At the GGA-PBEsol level, AuAlZr2O6 (space group Pmm2) (at 5 GPa) shows a lattice constant a of 3.517 Å, a lattice constant b of 8.976 Å, a lattice constant c of 4.029 Å, a density of 6.560 g/cm³ and a mean distance to the nearest neighbour of 1.970 Å.
According to r²SCAN, orthorhombic CaMgCo2Al8 (space group Cmmm, no. 65) has a calculated band gap of 0.00 eV.
At the r²SCAN level, Cs2AgBiCl6 double perovskite (space group Fm-3m, no. 225) (-3.6% (111) biaxial strain, out-of-plane dimension fixed) shows a mean electron mass of 0.38 electron masses.
According to r2SCAN+D3(BJ)-ATM, WMo3S8 (space group Cm) (+1.5% uniaxial strain along [001]) has an energy relative to the unstrained cell of 2.685 meV/atom and a uniaxial stress, positive in tension of 3.140 GPa.
At the GGA-PBE level, open-framework Si (Si24) (space group Cmcm) (-3% biaxial strain in the (100) plane) (remark: doubtful: the gap is so narrow that the bands may be inverted) shows a hole mass (harmonic mean over directions) of 0.299 m_e. Measurements on unstrained Si (Fd-3m) find a hole mass of 0.54 m_e.
At the optB88-vdW level, 1T-PtSe2 (space group P-3m1, no. 164) (remark: doubtful: it relaxed to a cell whose proportions differ from the given one's by over 8%) shows a density of states within about 0.2 eV of the Fermi level of 0.179 states/eV per atom.
At the vdW-DF-C09 level, trigonal Zn2Sc2S5 (space group P-3m1, no. 164) shows a hole mass (harmonic mean over directions) of 0.982 m_e, a shear modulus (Hill average) of 35.44 GPa, a Young's modulus (Hill average) of 89.03 GPa, an elastic constant C11 of 147.8 GPa and an elastic constant C12 of 43.82 GPa.
According to GGA-PBEsol, K2CaC2O6 (space group R-3m) has a lowest optical phonon at the zone centre (negative if imaginary) of 66.44 cm⁻¹, a mean electronic relative permittivity of 2.612, a long-wavelength refractive index (mean over directions) of 1.616 and a birefringence (extraordinary less ordinary index) of -0.178. Measurements on K2CaC2O6 (R-3m) find a refractive index of 1.453 (at 589 nm, along c).
According to PW91, B2 CoFe (space group Pm-3m) has a net moment of 2.21 μB per atom. Experimentally, CoFe (Pm-3m) has a saturation moment per atom of 2.42 μB (magnetization).
According to PBE+D3(BJ), SiS2-type BeI2 (-0.8% uniaxial strain parallel to [001]) has a calculated smallest direct gap of 4.006 eV.
According to GGA-PBE, hexagonal TiMoCo4 (space group P-6m2, no. 187) (applied [0001]–[1-100] shear of +2.4%) has a net moment of 0.43 μB per atom.
According to HSE06@PBE, monoclinic Pb2SiSe4 (space group P2_1/c, no. 14) (+1% uniaxial strain parallel to [001]) has a calculated smallest direct gap of 2.326 eV.